First-principles data

tetragonal Co2NiPtGe2Si2 (space group P4mm, tetragonal) was studied in DFT (PBEsol), where its density equals 9.408 g/cc and its mean NN distance equals 2.366 Å. Within DFT (PBE), double perovskite Ba2ScNbO6 (space group Fm-3m) is found to have a density of 5.889 g/cc, a mean NN distance of 2.212 Å, a cell parameter a of 8.308 Å and an average distance from the Ba site to its 12 nearest neighbors of 2.938 Å. As measured, it has a = 8.234 Å (X-ray powder diffraction). Within rev-vdW-DF2, Ti2SbAsTe5 (space group P3m1) is found to have a density of 6.446 g/cc, a mean NN distance of 2.836 Å, a cell parameter a of 3.872 Å, a c of 18.46 Å and an average distance from the Ti site to its 6 nearest neighbors of 2.792 Å. tetragonal HfAg (space group P4/nmm, tetragonal) was studied in r2SCAN meta-GGA, where its density equals 12.37 g/cc, its mean NN distance equals 2.877 Å, its cell parameter a equals 3.426 Å, its c equals 6.550 Å and its average distance from the Hf site to its 14 nearest neighbors equals 3.147 Å. Within PBE+D3(BJ), trigonal Pt4S3Se3Te2 (space group P3m1, trigonal) is found to have a density of 9.341 g/cc, a mean NN distance of 2.547 Å, a cell parameter a of 3.584 Å, a c of 21.87 Å and an average distance from the Pt site to its 6 nearest neighbors of 2.562 Å. cubic aluminum antimonide (AlSb) (space group F-43m, cubic) (+3% (001) biaxial strain) was studied in DFT-LDA, where its density equals 4.176 g/cc, its mean NN distance equals 2.680 Å, its distance from aluminum to the closest atom in its first coordination shell equals 2.680 Å, its first-shell Al bond distance (max.) equals 2.680 Å and its out-of-plane strain normal to (001) equals -3.129 %. As measured, unstrained AlSb (cubic, F-43m) has a density of 4.26 g/cm³ (298 K). Within DFT (PBEsol), tetragonal Ca3MgO4 (space group P4/mmm, tetragonal) is found to have a density of 3.419 g/cc, a mean NN distance of 2.233 Å, a cell parameter a of 3.308 Å, a c of 9.259 Å and an average distance from the Mg site to its 6 nearest neighbors of 2.283 Å. Within DFT (PBEsol), Au (space group Fm-3m) is found to have a density of 19.25 g/cc, a mean NN distance of 2.886 Å, a cell parameter a of 4.081 Å and an average distance from the Au site to its 12 nearest neighbors of 2.886 Å. When Au (Fm-3m) is measured, the density is 19.32 g/cm³ (fcc, 273 K) and a = 4.078 Å (fcc, 298 K). monoclinic TaZrSe4 (space group P2/m, monoclinic) was studied in PBE+D3(BJ), where its density equals 7.281 g/cc, its mean NN distance equals 2.615 Å, its cell parameter a equals 6.062 Å, its lattice parameter b equals 3.566 Å, its c equals 6.203 Å and its conventional-cell β equals 90.10 °. rhombohedral Al2TeSe (space group R3m, rhombohedral) was studied in PBE+D3(BJ), where its density equals 3.951 g/cc, its mean NN distance equals 2.548 Å, its cell parameter a equals 3.900 Å, its c equals 24.93 Å and its average distance from the Al site to its 4 nearest neighbors equals 2.564 Å. Within DFT (PBE), cubic Ag2CoPb (space group Fm-3m, cubic) (remark: not the ground state) is found to have a density of 10.58 g/cc, a mean NN distance of 2.907 Å, a cell parameter a of 6.713 Å and an average distance from the Pb site to its 8 nearest neighbors of 2.907 Å. L12 Fe3Pt (space group Pm-3m, cubic) was studied in DFT (PBEsol), where its density equals 12.11 g/cc, its mean NN distance equals 2.601 Å, its cell parameter a equals 3.678 Å and its average distance from the Pt site to its 12 nearest neighbors equals 2.601 Å. As measured, it has a = 3.727 Å. Within DFT (PBE), antifluorite Li6CoO4 is found to have a density of 2.731 g/cc, a mean NN distance of 1.938 Å, a cell parameter a of 6.549 Å, a c of 4.667 Å and an average distance from the Co site to its 4 nearest neighbors of 1.993 Å. When it is measured, a = 6.539, c = 4.648 Å (powder X-ray diffraction). Within rVV10, SnGe7Te8 (space group Cm) is found to have a density of 5.709 g/cc, a mean NN distance of 2.887 Å, a cell parameter a of 8.886 Å, a lattice parameter b of 8.648 Å, a c of 12.47 Å and a conventional-cell β of 90.18 °. perovskite-type LaRh3B (uniaxial strain ∥ [001]: +0.75%) was studied in DFT (PBEsol), where its density equals 10.07 g/cc, its mean NN distance equals 2.286 Å, its distance from boron to the closest atom in its first coordination shell equals 2.108 Å, its first-shell B bond distance (max.) equals 2.128 Å and its avg. transverse strain εT equals -0.195 %. hexagonal WReSe4 (space group P-6m2, hexagonal) was studied in PBE+D3(BJ), where its density equals 9.667 g/cc, its mean NN distance equals 2.530 Å, its cell parameter a equals 3.278 Å, its c equals 12.66 Å and its average distance from the W site to its 6 nearest neighbors equals 2.538 Å. monoclinic In3Ga2AlN6 (space group Cm, monoclinic) was studied in DFT (PBE), where its density equals 6.059 g/cc, its mean NN distance equals 2.001 Å, its cell parameter a equals 12.44 Å, its lattice parameter b equals 3.369 Å, its c equals 8.061 Å and its conventional-cell β equals 105.1 °. Within DFT (PBEsol), AuHgPbSb2 (space group Cm) is found to have a density of 10.40 g/cc, a mean NN distance of 2.782 Å, a cell parameter a of 12.87 Å, a lattice parameter b of 3.972 Å, a c of 12.19 Å and a conventional-cell β of 119.6 °. Within r2SCAN meta-GGA, tetragonal ScPb2TaO6 (space group P4/mmm, tetragonal) (optimization started from an orthorhombic Pmmm cell) is found to have a density of 9.065 g/cc, a mean NN distance of 2.145 Å, a cell parameter a of 4.056 Å, a c of 8.197 Å and a minimum nearest-neighbour distance for Pb of 2.713 Å. rhombohedral In2Ga3SbAs4 (space group R3m, rhombohedral) was studied in DFT (PBEsol), where its density equals 5.474 g/cc, its mean NN distance equals 2.525 Å, its cell parameter a equals 4.183 Å, its c equals 51.66 Å and its average distance from the Sb site to its 4 nearest neighbors equals 2.702 Å. Within DFT (PBEsol), monoclinic ZrVS4 (space group Pc, monoclinic) (magnetic moments reversed on every other (001) plane) is found to have a density of 4.291 g/cc and a mean NN distance of 2.394 Å. cubic Hg3Sb2 (space group Pn-3m, cubic) was studied in DFT (PBEsol), where its density equals 9.104 g/cc, its mean NN distance equals 2.925 Å, its cell parameter a equals 6.756 Å and its average distance from the Hg site to its 4 nearest neighbors equals 2.925 Å. CaLuScTe2Se2 (space group P2/m) was studied in DFT (PBEsol), where its density equals 5.654 g/cc, its mean NN distance equals 2.777 Å, its cell parameter a equals 6.854 Å, its lattice parameter b equals 4.115 Å, its c equals 7.175 Å and its conventional-cell β equals 102.3 °. Within r2SCAN meta-GGA, cubic cesium silver antimony bromide (-2% (001) biaxial strain) is found to have a density of 4.680 g/cc, a mean NN distance of 2.983 Å, a distance from silver to the closest atom in its first coordination shell of 2.731 Å, a first-shell Ag bond distance (max.) of 2.900 Å and an out-of-plane strain normal to (001) of 1.666 %. Within DFT (PBE), cubic NiHfF6 (space group Fm-3m, cubic) is found to have a density of 4.498 g/cc, a mean NN distance of 2.005 Å, a cell parameter a of 8.034 Å and an average distance from the Hf site to its 6 nearest neighbors of 2.004 Å. Within DFT (PBE), K2CuFeCl6 (space group P4/mmm) is found to have a density of 2.822 g/cc, a mean NN distance of 2.611 Å, a cell parameter a of 4.862 Å, a c of 10.21 Å and a first-shell ⟨d⟩ at the Cl site of 2.421 Å. Within DFT (PBEsol), Hg5SeTe4 (space group R3m) is found to have a density of 7.899 g/cc, a mean NN distance of 2.772 Å, a cell parameter a of 4.561 Å, a c of 55.74 Å and an average distance from the Hg site to its 4 nearest neighbors of 2.792 Å. Within r2SCAN meta-GGA, cubic niobium phosphide (NbP) (space group Fm-3m, cubic) is found to have a density of 6.339 g/cc, a mean NN distance of 2.532 Å, a cell parameter a of 5.063 Å and an average distance from the P site to its 6 nearest neighbors of 2.532 Å. Measurements on NbP (tetragonal, I41md) find a density of 6.5 g/cm³ (298 K). Within DFT (PBE), CuAu-I ordered InGaAs2 (space group P-4m2) is found to have a density of 5.216 g/cc, a mean NN distance of 2.554 Å, a cell parameter a of 4.212 Å, a c of 6.000 Å and an average distance from the As site to its 4 nearest neighbors of 2.587 Å. inverse perovskite Ba3PbO (space group Pm-3m, cubic) was studied in r2SCAN meta-GGA (remark: doubtful: two programs disagree under PBEsol), where its density equals 6.388 g/cc. trigonal Ti4W2CN (space group P-3m1, trigonal) was studied in r2SCAN meta-GGA, where its density equals 9.117 g/cc, its mean NN distance equals 2.288 Å, its cell parameter a equals 2.927 Å, its c equals 14.36 Å and its average distance from the W site to its 12 nearest neighbors equals 2.920 Å. Within DFT-LDA, monoclinic Pt2GeSi (space group Cm, monoclinic) is found to have a density of 13.35 g/cc, a mean NN distance of 2.427 Å, a cell parameter a of 11.94 Å, a lattice parameter b of 7.257 Å, a c of 5.636 Å and a conventional-cell β of 90.17 °.